{"formula": "Ir7Cd", "sg": "Fm-3m", "xc": "GFN1-xTB (tight binding)", "compression modulus [GPa]": 192}
{"formula": "Nb2Sn2S7Se", "sg": "P3m1", "case": "at 1 GPa", "xc": "LDA", "density of states within about 0.4 eV of the Fermi energy [states/eV per atom]": 0.359}
{"formula": "BiAsSe3", "sg": "R3m", "xc": "rVV10", "volume per atom [Å³/atom]": 26.9}
{"formula": "La5Ag4Al", "sg": "P4/mmm", "xc": "PBEsol", "heat of formation [eV/atom]": -0.25}
{"formula": "SrB2PbS6", "sg": "R-3", "xc": "MACE-MPA-0 (machine-learned potential)", "minimum optical phonon frequency ω_min at the Γ point (imaginary modes negative) [cm-1]": -30.11}
{"formula": "TlAu2PO4", "sg": "I-42m", "xc": "PBEsol", "electron effective mass [m_e]": 0.48}
{"formula": "ordered Hf0.5Ti0.5Fe2", "sg": "P-3m1", "xc": "SCAN+rVV10", "remark": "doubtful: it includes the strain energy of another functional's geometry", "heat of formation [eV/atom]": -0.28}
{"formula": "RbVN2", "sg": "Fd-3m", "xc": "r2SCAN", "calculated bandgap [eV]": 0.78}
{"formula": "AgSc2CSn", "sg": "P4/mmm", "xc": "MACE-MPA-0 (machine-learned potential)", "volume per atom [Å³/atom]": 18.0}
{"formula": "BaCa2Ga4", "sg": "Immm", "xc": "vdW-DF2", "heat of formation [eV/atom]": -0.52}
{"formula": "Fe5AlSi4", "sg": "P4/mmm", "xc": "PET-OMat-S (machine-learned potential)", "compression modulus [GPa]": 223}
{"formula": "Y4AlP5", "sg": "I4/m", "xc": "PET-OMAD-S (machine-learned potential)", "G_Hill [GPa]": 50.97, "E_VRH [GPa]": 128.5, "elastic constant C11 [GPa]": 180.9, "elastic constant C12 [GPa]": 57.70, "elastic constant C13 [GPa]": 29.12, "elastic constant C33 [GPa]": 212.5}
{"formula": "C4O2Se4", "sg": "P21/c", "case": "-0.75% biaxial strain in the (010) plane", "xc": "DD-RSH-CAM", "calculated bandgap [eV]": 4.59}
{"formula": "Ti6O", "sg": "P-31c", "case": "+1.2% biaxial strain in the (10-10) plane", "xc": "PBEsol+DMFT", "calculated bandgap [eV]": 0.00}
{"formula": "CaMgIn2Al", "sg": "I-4m2", "xc": "MACE-MPA-0 (machine-learned potential)", "remark": "without LO-TO splitting", "highest optical phonon frequency at Γ [cm-1]": 216}
{"formula": "Cd4SeTeS2", "sg": "Amm2", "case": "+0.8% biaxial strain in the (100) plane", "xc": "r2SCAN", "longest Se–neighbour distance in the first coordination sphere [angstrom]": 2.684, "strain perpendicular to the (100) plane [%]": -0.766}
{"formula": "HfRh4Cu2Si", "sg": "P4/mmm", "xc": "HSE06", "compression modulus [GPa]": 220}
{"formula": "SrTaBr7", "sg": "P21/m", "xc": "PBEsol", "remark": "doubtful", "electron effective mass [m_e]": 2.73}
{"formula": "CrSn12", "sg": "Im-3", "xc": "r2SCAN", "elastic constant C44 [GPa]": 6.18, "largest on-site spin moment [μB]": 4.063, "Poisson's ratio (Hill)": 0.434, "longitudinal wave velocity of the polycrystalline aggregate [km/s]": 2.809, "isotropic aggregate V_S [km/s]": 0.956, "Debye characteristic temperature from elastic data [K]": 108.8}
{"formula": "CaRuCuSi2", "sg": "I-4m2", "case": "-1.5% biaxial strain in the (001) plane", "xc": "PBEsol", "volume per atom [Å³/atom]": 15.8}
{"formula": "GeSnTe2", "sg": "P4/mmm", "case": "+4.5% shear strain between [001] and [110]", "xc": "PET-OMat-S (machine-learned potential)", "energy relative to the unstrained structure [meV atom⁻¹]": 2.386, "τ_shear [GPa]": 0.554}
{"formula": "Cu2ZnGeTe4", "sg": "Ama2", "xc": "MACE-MPA-0 (machine-learned potential)", "G_Hill [GPa]": 17.84, "E_VRH [GPa]": 47.17, "highest zone-center phonon frequency of the computed cell [cm-1]": 198.9, "relative energy E_rel (reference: I-42m ordering) [meV atom⁻¹]": 1.119, "Poisson's ratio (Hill)": 0.322, "longitudinal wave velocity of the polycrystalline aggregate [km/s]": 3.460}
{"formula": "C18H15NO2", "sg": "P21", "xc": "TASK", "remark": "doubtful", "hole effective mass m_h* harmonically averaged over directions [m_e]": 5.574}
{"formula": "LuFeC2", "sg": "P4/nmm", "xc": "rVV10", "calculated bandgap [eV]": 0.00}
{"formula": "ordered In0.25Ga0.75Sb0.75As0.25", "sg": "R3m", "case": "-1% uniaxial strain along [11-20]", "xc": "PET-OMat-S (machine-learned potential)", "volume per atom [Å³/atom]": 29.7}
{"formula": "CdSbTe2Cl", "sg": "C2/m", "xc": "r2SCAN", "volume per atom [Å³/atom]": 32.0}
{"formula": "V2Ir3Zn", "sg": "P4/mmm", "xc": "PBEsol", "volume per atom [Å³/atom]": 13.5}
{"formula": "NiTi", "sg": "P31m", "case": "-1% uniaxial strain along [0001]", "measured": "unstrained NiTi (P21/m): volume 13.64 Å³/atom (diffraction)", "xc": "PBEsol", "volume per atom [Å³/atom]": 13.0}
{"formula": "MnCoNi4", "sg": "Pmmm", "xc": "r2SCAN", "net spin moment [μ_B/atom]": 1.34}
{"formula": "Ca2Ag3Ga", "sg": "R-3m", "xc": "r2SCAN", "volume per atom [Å³/atom]": 21.4}
{"formula": "Ga2SSeTe", "sg": "Pm", "xc": "PET-OMat-S+D3(BJ) (machine-learned potential)", "volume per atom [Å³/atom]": 24.4}
{"formula": "TaNiGe", "sg": "P4/nmm", "xc": "r2SCAN", "density of states within about 0.2 eV of the Fermi energy [states/eV per atom]": 0.755, "relative total energy (Pnma phase taken as zero) [meV atom⁻¹]": 58.06}